Computed values

- ordered Mg0.75Hg0.25Se (P-43m, cubic): SCAN0 calculated band gap 3.10 eV
- Mg4NiZn3 (P4/mmm): SevenNet-l3i5 (machine-learned potential) (remark: doubtful: it relaxed to a cell whose proportions differ from the given one's by over 8%) volume 17.1 Å³ per atom
- Na3TeF (Pm-3m), -2.4% biaxial strain in the (001) plane, other dimensions held: WC (remark: without LO-TO splitting) highest zone-center phonon 291 cm⁻¹
- IrPtAl4 (C2/m, monoclinic): PBEsol formation energy -0.72 eV per atom
- BaGeF4 (Amm2, orthorhombic): DD-r2SCANH calculated smallest direct gap 8.076 eV
- CaHg2ZnS4 (P3m1, trigonal): r²SCAN formation energy -0.84 eV per atom
- In4N2PAs (R3m): r²SCAN volume 20.9 Å³ per atom
- ordered In0.25Al0.75N (R3m, rhombohedral): HSE06 calculated band gap 2.46 eV
- YScAu2Ge2 (P3m1, trigonal): HSE06 lowest optical phonon at the zone centre (negative if imaginary) 70.37 cm⁻¹
- HgIn2Se2 (R-3m): PBEsol (remark: doubtful: it relaxed to a cell whose proportions differ from the given one's by over 8%) hole mass (harmonic mean over directions) 0.094 m_e, shear modulus (Hill average) 9.25 GPa, Young's modulus (Hill average) 23.73 GPa, elastic constant C11 50.19 GPa, elastic constant C12 15.39 GPa
- ordered In0.25Al0.75Sb (P3m1, trigonal), +3% biaxial strain parallel to (11-20): PET-OMat-S (machine-learned potential) lowest optical phonon at the zone centre (negative if imaginary) 33.53 cm⁻¹
- ordered Mg0.5Zn0.5O (C2/m, monoclinic), under 2.5 GPa pressure: TASK calculated band gap 4.06 eV; vs experiment: Mg0.5Zn0.5O (alloy): band gap = 4.5 eV (film, metastable solid solution)
- V4MoAl (P4/mmm, tetragonal): PBEsol phonon-limited resistivity at 300 K 30.0 μΩ cm
- Hf3Fe2Ni (P4/mmm), +3% uniaxial strain along [100], other dimensions held: WC (remark: doubtful) energy relative to the unstrained cell 12.56 meV/atom
- ordered Hf2In0.5Al0.5 (P-6m2, hexagonal): LDA density of states within about 0.2 eV of the Fermi level 0.954 states/eV per atom
- Pd3AlGa2O6 (C2/m, monoclinic): PBEsol+DMFT largest lasting moment of a d shell in the paramagnet 0.075 μB, largest instantaneous moment of a d shell 0.884 μB, mass enhancement of the quasiparticles 1.271
- YPd2Zn (Fm-3m, cubic): r²SCAN density 8.607 g/cm³, mean distance to the nearest neighbour 2.844 Å, lattice constant a 6.568 Å, mean distance from the Zn site to its 8 nearest neighbours 2.844 Å
- TaPt (P4/nmm): EAM (force field) (remark: doubtful: it relaxed to a cell whose proportions differ from the given one's by over 8%) shear modulus (Hill average) 44.74 GPa, Young's modulus (Hill average) 124.5 GPa, elastic constant C11 215.2 GPa, elastic constant C12 175.2 GPa, elastic constant C13 180.3 GPa, elastic constant C33 219.7 GPa
- Cs2POF5 (I4mm, tetragonal): evGW0@r2SCAN calculated band gap 8.28 eV
- SbN2SeS (C2/m, monoclinic): SCAN+rVV10 formation energy -0.08 eV per atom
- ordered In0.25Ga0.75P0.75As0.25 (Amm2, orthorhombic), -1% axial strain in the [001] direction: PBEsol calculated smallest direct gap 0.889 eV
- In5As4Sb (R3m), on the lattice of In5P4Sb: PBEsol (remark: without LO-TO splitting) highest zone-center phonon 241 cm⁻¹
- silica (I-42d, tetragonal), +2% axial strain in the [110] direction: HISS volume 15.8 Å³ per atom; vs experiment: unstrained SiO2 (P3221): volume = 12.56 Å³/atom (diffraction)
- zinc-blende ZnS, +1% axial strain in the [001] direction: PBEsol+U+D3(BJ)-ATM volume 19.1 Å³ per atom; vs experiment: unstrained ZnS (F-43m): volume = 19.84 Å³/atom (diffraction)
- SrHfF6 (Fm-3m, cubic), lattice fixed to that of CaHfF6: SCAN+rVV10 calculated band gap 8.12 eV
- ordered SrBr0.25Cl0.75I (P1, triclinic): LDA hole mass (harmonic mean over directions) 0.980 m_e
- HfPt2S6 (C2/m, monoclinic): rVV10 (remark: without LO-TO splitting) highest zone-center phonon 328 cm⁻¹
- Mg2Rh3In (Cmmm, orthorhombic), -1.5% axial strain in the [100] direction: PET-OMat-S (machine-learned potential) lowest optical phonon at the zone centre (negative if imaginary) 78.56 cm⁻¹
- Ti3Mg2 (R-3m, rhombohedral), -0.8% biaxial strain parallel to (0001): PBEsol lowest optical phonon at the zone centre (negative if imaginary) 155.2 cm⁻¹
- Rb2AgRhH6 (P-3m1): HSE06 calculated band gap 3.40 eV
- SrSO4 (I41/amd), on the lattice of CaSO4: HSEsol calculated smallest direct gap 8.438 eV
- HfZrIn (P4/nmm, tetragonal), -1.2% biaxial strain parallel to (110): BEEF-vdW density of states within about 0.2 eV of the Fermi level 0.896 states/eV per atom, energy relative to the unstrained cell 4.786 meV/atom, mean in-plane stress, positive in tension -2.775 GPa